Simulation summary

trigonal SrRuFeO$_{6}$ (P-31c, trigonal), -1.5% biaxial strain in the (0001) plane
functional: DFT-PBEsol
remark: doubtful
largest on-site spin moment: 1.727 μB
avg. in-plane stress (+ = tension): -3.995 GPa

tetragonal SrCrO$_{2}$ (P4/mmm, tetragonal)
functional: DFT-HSE06
magnetic moment per atom: 0.00 μB/atom

Cu2MgSnSTe3 (Cm)
functional: DFT-HSE06
calculated minimum direct band gap: 0.961 eV

triclinic C$_{19}$H$_{15}$NO$_{6}$S$_{4}$ (P-1, triclinic)
functional: rVV10
calculated minimum direct band gap: 0.826 eV

trigonal Ti$_{2}$SnS$_{3}$Se$_{3}$ (P3m1, trigonal)
functional: DFT-HSE06
remark: doubtful
calculated band gap: 0.23 eV

trigonal Ta$_{4}$V$_{6}$GeSi (P-3m1, trigonal), -1% biaxial strain in the (0001) plane
functional: DFT-r2SCAN
volume: 14.6 Å³ per atom

RuBi4Br2 (I4/m), +3% biaxial strain in the (110) plane, other dimensions held
functional: HSE06+D3(BJ)
calculated band gap: 1.42 eV

tetragonal W$_{4}$SiC (P4/mcc, tetragonal)
functional: PET-MAD-S 1.6 (machine-learned potential)
lowest optical phonon frequency at Γ (imaginary shown as negative): 95.78 cm^-1

trigonal V$_{5}$S$_{4}$Se$_{6}$ (P3m1, trigonal)
functional: PBEsol+DMFT
largest long-lived d-shell local moment in the paramagnetic state: 0.487 μB
maximum equal-time d-shell moment: 1.892 μB
ratio of the quasiparticle effective mass to the band mass: 1.464

orthorhombic L-cysteine (C$_{3}$H$_{7}$NO$_{2}$S)
functional: rVV10
ΔE$_{f}$: -0.49 eV/atom
experimental value: formation enthalpy -0.395 eV per atom

monoclinic Sr$_{2}$Mn$_{2}$CP$_{2}$ (C2/m, monoclinic)
functional: PET-OMat-S (machine-learned potential)
bulk elastic modulus: 70 GPa

Mg3Zn2S2Te3 (Imm2)
functional: DFT-PBEsol
lattice parameter a: 4.249 Å
unit-cell edge length b: 4.252 Å
cell parameter along the c axis: 29.61 Å
mass density: 4.038 g cm⁻³
mean nearest-neighbour distance: 2.550 Å

tetragonal TiFe$_{2}$Ga$_{5}$ (I4/mmm, tetragonal)
functional: PBEsol+DMFT
largest long-lived d-shell local moment in the paramagnetic state: 1.737 μB
maximum equal-time d-shell moment: 2.266 μB
ratio of the quasiparticle effective mass to the band mass: 4.108

trigonal In$_{3}$AlNAs$_{3}$ (P3m1, trigonal), -1.2% biaxial strain in the (0001) plane
functional: GFN1-xTB (tight binding)
volume: 22.4 Å³ per atom

cubic Nb$_{6}$CoPt (Pm-3, cubic)
functional: DFT-r2SCAN
R at 589 nm: 66.88 %
RI at 589 nm: 3.392
extinction coefficient at 589 nm: 4.656
RI at 193 nm: 1.541
extinction coefficient at 193 nm: 2.760

Gd2AuAs3 (Pnma)
functional: PBE+U
largest on-site spin moment: 6.910 μB